Magnéli phase V5O9
functional: r2SCAN+U+rVV10
volume: 10.1 Å³/atom
measured: volume = 9.99 Å³/atom (diffraction)

monoclinic InVO4 in C2/m
functional: r2SCAN
volume: 13.8 Å³/atom
measured: InVO4 (Cmcm): volume = 13.53 Å³/atom (diffraction)